DFT results

With r²SCAN, we obtain for RaSi5PN9 (Pmn21) a volume per atom of 11.9 Å³ per atom.
Calculations on Lu5Se6S2 (P4332) with r²SCAN yield a volume per atom of 27.1 Å³ per atom.
With r²SCAN, we obtain for Sc8B8N3Cl (R3m) a volume per atom of 11.2 Å³ per atom.
Calculations on Rb3Sc3Te2Se4 (P-3m1) with r²SCAN+rVV10 yield a volume per atom of 29.3 Å³ per atom.
With r²SCAN, we obtain for La15ReO16Se4S8 (Pmm2) a volume per atom of 20.4 Å³ per atom.
Calculations on Sc2NiRu2Si (Cmcm) with PBEsol yield a volume per atom of 14.8 Å³ per atom.
With r²SCAN+rVV10, we obtain for Cd13In2Se16 (I-42m) a volume per atom of 28.4 Å³ per atom.
With r²SCAN, we obtain for Zr33PdAu11C30 (P31m) a volume per atom of 14.4 Å³ per atom.
Calculations on K4H(OH)3 (R3m) with r²SCAN yield a volume per atom of 16.1 Å³ per atom.
Calculations on TiNbCoNiSi2 (Pmn21) with r²SCAN yield a volume per atom of 13.1 Å³ per atom.
Calculations on RbTeOF5 (P1) with r²SCAN yield a volume per atom of 16.4 Å³ per atom.
Calculations on CuZnGeO4 (P4122) with HSE06 yield a volume per atom of 10.4 Å³ per atom.
With r²SCAN, we obtain for double perovskite barium zinc tungstate a volume per atom of 13.4 Å³ per atom. In experiments on Ba2ZnWO6 (Fm-3m), the volume is 13.37 Å³/atom (diffraction).
With r²SCAN, we obtain for In8V7O28(NO4) (Cmm2) a volume per atom of 13.2 Å³ per atom.
With r²SCAN0, we obtain for Ba16GaZr3O24 (P1) a volume per atom of 18.0 Å³ per atom.
Calculations on TlAgSe2 (Cmcm) with r²SCAN yield a volume per atom of 27.6 Å³ per atom. Experiment gives TlAgSe2 (P-31m) a volume of 28.01 Å³/atom (diffraction).
Calculations on LaAg2Cd8Tl (R-3m) with r²SCAN yield a volume per atom of 22.7 Å³ per atom.
Calculations on Fe2RhB2 (Cmmm) with r²SCAN yield a volume per atom of 9.6 Å³ per atom.
With r²SCAN, we obtain for KNaTaNbO6 (P42mc) a volume per atom of 12.6 Å³ per atom.
With HSE06, we obtain for sulvanite-type copper niobium sulfide (no spin) a volume per atom of 21.6 Å³ per atom. As measured, Cu3NbS4 (P-43m) has a volume of 20.80 Å³/atom (294 K, diffraction).
With r²SCAN, we obtain for Ra3Ge4Se (I4/mcm) a volume per atom of 34.1 Å³ per atom.
With r²SCAN+rVV10, we obtain for K3NaZn12O14 (Pm) a volume per atom of 12.9 Å³ per atom.
With r²SCAN, we obtain for Zn4P6N12S (I-43m) a volume per atom of 11.9 Å³ per atom.
With r²SCAN, we obtain for Nb6AsSeS6 (Pm) a volume per atom of 18.3 Å³ per atom.